[HSE12s] Zr2S in P-3m1, no. 164: mean atomic volume = 20.0 Å³/atom
[SevenNet-0 (machine-learned potential)] Rb2NaNbSe4 in I-42m, no. 121: mean atomic volume = 33.6 Å³/atom
[LDA] ordered Mg0.25Hg0.75Te in P-43m, no. 215: mean atomic volume = 33.7 Å³/atom
[r2SCAN] K2ZnGeCl6 in R3, no. 146: mean atomic volume = 31.8 Å³/atom
[PBEsol] V5Ru in Cmmm: mean atomic volume = 12.9 Å³/atom
[r2SCAN+D3(BJ)-ATM] wurtz-kesterite Ag2ZnSiS4: mean atomic volume = 20.6 Å³/atom
[r2SCAN] ordered Cs0.5Rb0.5Br in P-6m2, no. 187, superlattice with a 3 + 3 repeat: mean atomic volume = 44.9 Å³/atom
[PBEsol+D3(BJ)] Ba2HfSe4 in I4/mmm, +1.5% biaxial strain in the (001) plane: mean atomic volume = 29.8 Å³/atom
[PBEsol] YCuSn in P63mc: mean atomic volume = 20.8 Å³/atom
[LDA] gamma-gallium monoselenide in R3m, no. 160: mean atomic volume = 23.4 Å³/atom [experimental value: GaSe (P63/mmc): volume 24.13 Å³/atom (diffraction)]
[PET-OMAD-S (machine-learned potential)] ZrTaHf2 in Fm-3m, no. 225: mean atomic volume = 20.3 Å³/atom
[PBEsol] Sc6AlGaSi4 in C2/m, -1.6% biaxial strain in the (001) plane: mean atomic volume = 17.7 Å³/atom
[r2SCAN+D3(BJ)] Y2Sc2InN5 in R3m, no. 160: mean atomic volume = 12.8 Å³/atom
[HSE06] Sr3PdAs4 in Immm, no. 71, -1.2% isotropic strain within the (001) plane: mean atomic volume = 26.9 Å³/atom
[optPBE-vdW] rock-salt ZrN in Fm-3m: mean atomic volume = 12.2 Å³/atom [experimental value: volume 11.99 Å³/atom (diffraction)]
[PBEsol] MgCd3S3Se in P3m1, at 4 GPa: mean atomic volume = 23.6 Å³/atom
[PBEsol] Ca2AuN in R-3m, no. 166: mean atomic volume = 19.6 Å³/atom [experimental value: Ca2AuN (Cmcm): volume 19.89 Å³/atom (diffraction)]
[PBEsol] Sb2O5 (antimonic oxide) in Fdd2, no. 43, +2% isotropic strain within the (001) plane (remark: doubtful: two programs disagree under PBEsol): mean atomic volume = 14.1 Å³/atom [experimental value: unstrained Sb2O5 (C2/c): volume 11.37 Å³/atom (diffraction)]
[HSE06] LiVF6 in Fm-3m, no. 225: mean atomic volume = 13.8 Å³/atom
[Stillinger-Weber (force field)] Cd4Hg2Se4TeS in Cm, no. 8: mean atomic volume = 28.2 Å³/atom
[r2SCAN] Ag2GaAlO4 in I-4, no. 82: mean atomic volume = 13.1 Å³/atom
[SCAN+rVV10] Nowotny–Juza lithium zinc arsenide: mean atomic volume = 16.9 Å³/atom
[r2SCAN] Ag5Se in P-62m, no. 189: mean atomic volume = 18.1 Å³/atom
[r2SCAN+rVV10+SOC] orthorhombic CsPbBr3 in Pnma: mean atomic volume = 36.8 Å³/atom [experimental value: volume 39.83 Å³/atom (diffraction)]
[SCAN] TiNbAl in P63/mmc, no. 194: mean atomic volume = 16.6 Å³/atom
[HISS] ScZrN2 in P4/mmm, -1.5% uniaxial strain along [110]: mean atomic volume = 11.4 Å³/atom
[r2SCAN] BAl4SbAs4 in Imm2, no. 44, under an applied pressure of 6 GPa: mean atomic volume = 20.6 Å³/atom
[PBEsol] Sr2Zn3Al5 in P-4m2, no. 115: mean atomic volume = 20.5 Å³/atom
[AM05] RuRh3Ga4 in P4/mmm, no. 123: mean atomic volume = 13.3 Å³/atom
[CHGNet 0.3.0 (machine-learned potential)] chalcopyrite copper indium ditelluride: mean atomic volume = 31.2 Å³/atom [experimental value: volume 29.33 Å³/atom (diffraction)]
[HSE06] RhAs (rhodium monoarsenide) in P63/mmc, no. 194: mean atomic volume = 15.8 Å³/atom [experimental value: RhAs (Pnma): volume 15.09 Å³/atom (diffraction)]
[PBEsol] LiNb3O8 (lithium triniobate) in Cm, no. 8, under an applied pressure of 2 GPa: mean atomic volume = 13.0 Å³/atom [experimental value: LiNb3O8 (P21/c) at ambient pressure: volume 11.40 Å³/atom (diffraction)]